Calculated properties

r2SCAN+rVV10 predicts that Dy₃ZnC [Pm-3m] has a mean atomic volume of 22.8 Å³ per atom.

DFT-HSE06 predicts that cesium hexafluoroplatinate(IV) [P-3m1] has a mean atomic volume of 19.7 Å³ per atom.

DFT-r2SCAN predicts that Sr₂SiS₄ [Ama2] has a mean atomic volume of 25.4 Å³ per atom.

DFT-r2SCAN predicts that SmFe₄Al₈ [I4/mmm] has a mean atomic volume of 14.8 Å³ per atom.

HSEsol predicts that K₂MoCl₄ [P4/mmm] has a mean atomic volume of 28.7 Å³ per atom.

DFT-r2SCAN gives YCoSi [Pnma] a mean atomic volume of 16.8 Å³ per atom.

DFT-HSE06 gives Mg₂ZnN₂ [P6₃/mmc] a mean atomic volume of 12.2 Å³ per atom.

r2SCAN+U+rVV10 gives VReBr6 [Pnnm] a mean atomic volume of 28.1 Å³ per atom.

PBE+D3 predicts that H2Cl2O5 [P1] has a mean atomic volume of 14.9 Å³ per atom.

r2SCAN+D4 predicts that PSBr₃ [Pnma] has a mean atomic volume of 33.8 Å³ per atom.

DFT-r2SCAN predicts that Ba₇Co₂O₁₀ [I4/mmm] has a mean atomic volume of 17.8 Å³ per atom.

DFT-PBE predicts that Ni₄Zn₃Al [Im-3m] has a mean atomic volume of 12.1 Å³ per atom.

DFT-r2SCAN gives Gd₄N₂S₃ [C2/m] a mean atomic volume of 21.9 Å³ per atom.

r2SCAN+rVV10 gives Ir2SbAsTe2 [P21] a mean atomic volume of 20.9 Å³ per atom.

DFT-HSE06 gives Na₂HfSe₃ [C2/m] a mean atomic volume of 23.9 Å³ per atom.

DFT-r2SCAN predicts that Zn₃FeTeSe₃ [Pmm2] has a mean atomic volume of 24.1 Å³ per atom.

HSEsol predicts that cubic Na3PSe4 [I-43m] has a mean atomic volume of 23.7 Å³ per atom.

DFT-PBE predicts that ordered DyOI₀.₅Br₀.₅ [Pmma] has a mean atomic volume of 25.8 Å³ per atom.

DFT-r2SCAN gives ordered Zr₀.₂₅Ti₀.₇₅Fe₂ [P-4m2] a mean atomic volume of 13.7 Å³ per atom.

DFT-PBE predicts that magnesium sulfite [P-43m] has a mean atomic volume of 26.4 Å³ per atom.

r2SCAN+rVV10 gives EuSiF6 [R-3] a mean atomic volume of 12.9 Å³ per atom.

DFT-PBE gives Mo₅Si₃C [P6₃/mcm] a mean atomic volume of 13.4 Å³ per atom.

r2SCAN+U predicts that CdMnO₂ [C2/m] has a mean atomic volume of 12.1 Å³ per atom.

r2SCAN+rVV10 gives CsHgIn₂Sb₃ [P4₂/mmc] a mean atomic volume of 37.2 Å³ per atom.

DFT-PBE gives Ni3Be4B3 [P63mc] a mean atomic volume of 7.9 Å³ per atom.

DFT-PBE gives Cs₄Fe₄O₇Cl₂ [P-3] a mean atomic volume of 24.5 Å³ per atom.

r2SCAN+rVV10 gives BaPdF₄ [P4₂/mmc] a mean atomic volume of 19.8 Å³ per atom.

DFT-r2SCAN predicts that NaYHg₂O₄ [C2/m] has a mean atomic volume of 16.0 Å³ per atom.

DFT-r2SCAN predicts that SrMnO2 [Cmcm] has a mean atomic volume of 13.9 Å³ per atom.

r2SCAN+rVV10 predicts that Ni₂ScSbO₆ [R3] has a mean atomic volume of 10.7 Å³ per atom.

DFT-r2SCAN predicts that Cs₃Co₄O₁₂ [P-6m2] has a mean atomic volume of 17.4 Å³ per atom.

DFT-r2SCAN gives K₂AgAs [Cmcm] a mean atomic volume of 29.7 Å³ per atom. When K2AgAs (C2221) is measured, the volume is 29.86 Å³/atom (diffraction).